| formula | space group | expt. | method | volume [Å3/atom] |
|---|---|---|---|---|
| YWMoO₆ | Pna2₁ | - | r²SCAN+U+rVV10 | 12.2 |
| HfTi2Nb2Sn2B8 | P-6m2 | - | r²SCAN | 11.5 |
| La2NiTiO6 | P21/c | - | r²SCAN | 12.1 |
| Eu₃Al₂Si₃O₁₂ | Ia3̄d | - | r²SCAN | 11.2 |
| Fe₃NiSi₄ | R3 | - | r²SCAN | 10.8 |
| NaCaC₃ | I2₁3 | - | r²SCAN | 15.6 |
| Mg₂CdS₃ | Cmc2₁ | - | r²SCAN+rVV10 | 23.2 |
| CsV₇Cr₂Sn₇Sb₄ | Cmmm | - | r²SCAN+rVV10 | 23.2 |
| Be2PoTe | I-42d | - | r²SCAN | 23.9 |
| Dy₆Ni₁₆Be₇ | Fm3̄m | - | r²SCAN | 13.0 |
| Ca₃Zn₂As₂Se₂ | R3̄m | - | r²SCAN+rVV10 | 22.8 |
| CuHfRuNb₇O₂₁ | P1 | - | r²SCAN | 11.1 |
| BaTiN₂ | P3₁21 | - | r²SCAN | 17.9 |
| Zr₆Pb₂C₃Bi₄ | C2/m | - | SCAN | 22.6 |
| W4TeS7 | R3m | - | r²SCAN+D4 | 19.5 |
| CsSc₃Nb₂W₂O₁₆ | P2/c | - | HSE | 12.9 |
| Ba9Pd6O2 | R3 | - | r²SCAN | 30.3 |
| Fr₅SbTe₄ | P1 | - | r²SCAN+D4 | 60.6 |
| PdGe₂ | Pnnm | - | r²SCAN | 17.6 |
| IrCuGe₂ | Pnnm | - | r²SCAN | 15.7 |
| xenotime YPO₄ | I4₁/amd | volume = 11.90 Å³/atom (diffraction) | r²SCAN | 12.0 |
| Mo2Ga2C | P63/mmc | - | r²SCAN | 14.4 |
| Hf3AlC | Pm-3m | - | r²SCAN | 17.6 |
| MnPd₂ | Pnma | - | r²SCAN | 14.8 |
| half-Heusler HfIrAs | - | - | r²SCAN | 18.8 |
| MgReB4 | Pbam | - | r²SCAN | 9.6 |
| Zn₃Re₄Si₅O₆N₁₀ | Pm | - | GGA-PBEsol | 9.7 |
| Mg₁₅OsBr₆Cl₂₆ | C2/m | - | r²SCAN+rVV10 | 22.6 |
| Ca₅V₂O₁₀ | P2₁/c | - | r²SCAN+U | 15.1 |
| Ca₃LaFe₈As₈ | P4/mmm | - | r²SCAN | 18.7 |
| CeSc₆In₉(BO₃)₁₆ | R3̄ | - | HSE | 10.5 |
| ZnAl16Sn7O32 | Pm | - | r²SCANh | 14.1 |